14H-SiC (P3m1)
functional: DFT-PBE
frequency of the lowest Γ-point optical mode (negative values denote imaginary frequencies): 66.16 1/cm
⟨ε∞⟩: 7.106
directionally averaged long-wavelength refractive index: 2.666
double refraction (ne − no): 0.038
experiment: SiC (3C (beta, cubic zinc blende), F-43m): electronic permittivity 6.49 (visible/NIR optical measurements); SiC (6H, P63mc): refractive index 2.72; SiC (phase not stated): size of the birefringence 0.043 (visible)

PbCdSeTe (R3m), uniaxial strain ∥ [0001]: -1.6%
functional: DFT-PBEsol
frequency of the lowest Γ-point optical mode (negative values denote imaginary frequencies): 62.03 1/cm

Al3PAs2 (I-4m2)
functional: DFT-PBE
frequency of the lowest Γ-point optical mode (negative values denote imaginary frequencies): 92.43 1/cm
⟨ε∞⟩: 9.065
directionally averaged long-wavelength refractive index: 3.011

4H-germanium carbide, +2% biaxial strain parallel to (0001)
functional: GFN1-xTB (tight binding)
frequency of the lowest Γ-point optical mode (negative values denote imaginary frequencies): 99.78 1/cm

Mg2ZrTiO6 (I4mm)
functional: DFT (r2SCAN)
frequency of the lowest Γ-point optical mode (negative values denote imaginary frequencies): -155.1 1/cm

GeSi5N8 (R-3m), +0.75% biaxial strain parallel to (0001)
functional: DFT-PBEsol
frequency of the lowest Γ-point optical mode (negative values denote imaginary frequencies): 215.5 1/cm
⟨ε∞⟩: 5.602
directionally averaged long-wavelength refractive index: 2.367
double refraction (ne − no): 0.012

GeSi3 (R3m), under 2 GPa
functional: DFT (LDA)
frequency of the lowest Γ-point optical mode (negative values denote imaginary frequencies): 91.41 1/cm

Ti4MoN5 (R-3m)
functional: PET-OMat-S (machine-learned potential)
frequency of the lowest Γ-point optical mode (negative values denote imaginary frequencies): 106.6 1/cm

LaAsO4 (lanthanum arsenate) (I41/amd), under 8 GPa
functional: DFT (LDA)
frequency of the lowest Γ-point optical mode (negative values denote imaginary frequencies): -59.99 1/cm
⟨ε∞⟩: 3.736
directionally averaged long-wavelength refractive index: 1.933
double refraction (ne − no): 0.081

9R lithium (R-3m), uniaxial strain ∥ [0001]: +2%, transverse dimensions constant
functional: PET-MAD-S 1.6 (machine-learned potential)
frequency of the lowest Γ-point optical mode (negative values denote imaginary frequencies): 101.8 1/cm

zinc-blende GaAs (F-43m), +2% biaxial strain in the (001) plane
functional: SevenNet-0 (machine-learned potential)
frequency of the lowest Γ-point optical mode (negative values denote imaginary frequencies): 211.1 1/cm

YAlPAs (R3m), using the InAlPAs cell parameters
functional: DFT-PBEsol
frequency of the lowest Γ-point optical mode (negative values denote imaginary frequencies): -31.68 1/cm
⟨ε∞⟩: 9.578
directionally averaged long-wavelength refractive index: 3.095

cadmoselite (cadmium selenide), under biaxial strain of +1.6% in the (0001) plane, other dimensions fixed
functional: bond-order (force field)
frequency of the lowest Γ-point optical mode (negative values denote imaginary frequencies): 57.33 1/cm

MgZnO2 (P4/mmm)
functional: DFT (LDA)
frequency of the lowest Γ-point optical mode (negative values denote imaginary frequencies): 188.3 1/cm
⟨ε∞⟩: 4.201

1T-hafnium disulfide, uniaxial strain ∥ [11-20]: +2%, transverse dimensions constant
functional: PET-OMat-S+D3(BJ) (machine-learned potential)
frequency of the lowest Γ-point optical mode (negative values denote imaginary frequencies): 139.1 1/cm

GaAlSb2 (P-4m2)
functional: DFT-PBE
frequency of the lowest Γ-point optical mode (negative values denote imaginary frequencies): 60.18 1/cm

CaZnO2 (I41/amd)
functional: rigid-ion Morse (force field)
frequency of the lowest Γ-point optical mode (negative values denote imaginary frequencies): -151.3 1/cm

BaHfN2 (R3m), -2.4% biaxial strain parallel to (0001)
functional: DFT-PBEsol
frequency of the lowest Γ-point optical mode (negative values denote imaginary frequencies): 62.85 1/cm
⟨ε∞⟩: 7.327

PtPdSi (F-43m), on the lattice of PtNiSi
functional: SevenNet-0 (machine-learned potential)
frequency of the lowest Γ-point optical mode (negative values denote imaginary frequencies): 199.8 1/cm

In2GaAlSe6 (P-6m2)
functional: DFT-PBEsol
frequency of the lowest Γ-point optical mode (negative values denote imaginary frequencies): -118.0 1/cm

BN (P-6m2), +1% uniaxial strain along [11-20], other dimensions held
functional: GFN1-xTB (tight binding)
frequency of the lowest Γ-point optical mode (negative values denote imaginary frequencies): 11.59 1/cm

SnO2 (tin dioxide) (P6222)
functional: DFT-PBEsol
frequency of the lowest Γ-point optical mode (negative values denote imaginary frequencies): -91.95 1/cm
⟨ε∞⟩: 3.082
directionally averaged long-wavelength refractive index: 1.756
double refraction (ne − no): 0.022
experiment: SnO2 (P42/mnm): electronic permittivity 4.05 (average over crystal directions); SnO2 (cassiterite (rutile), P42/mnm): size of the birefringence 0.097 (at 589 nm); SnO2 (tetragonal, P42/mnm): refractive index 1.997 (293 K)

NiAs-type nickel(II) telluride (P63/mmc), uniaxial strain ∥ [0001]: -3%
functional: DFT (LDA)
frequency of the lowest Γ-point optical mode (negative values denote imaginary frequencies): 95.62 1/cm

LuTaO4 (lutetium tantalate) (Cmmm)
functional: MACE-MPA-0 (machine-learned potential)
frequency of the lowest Γ-point optical mode (negative values denote imaginary frequencies): -83.27 1/cm